[HSE06@PBE] wurtzite gallium phosphide(11-20) surface in P63mc, no. 186, slab thickness = 5.8 Å: calculated band-gap energy = 1.8 eV; vs measured: GaP (P63mc): band gap = 2.19 eV (nanostructure, film, 10 K, photoluminescence excitation)
[optB88-vdW] CsMgBr3 in P63/mmc: calculated band-gap energy = 4.0 eV
[RPBE] γ-TiCu in P4/nmm, no. 129: calculated band-gap energy = 0.0 eV
[DFT (PBE)] tetragonal lanthanum niobate: calculated band-gap energy = 4.2 eV; vs measured: LaNbO4 (monoclinic fergusonite, C2/c): band gap = 4.35 eV (powder, UV-vis diffuse reflectance)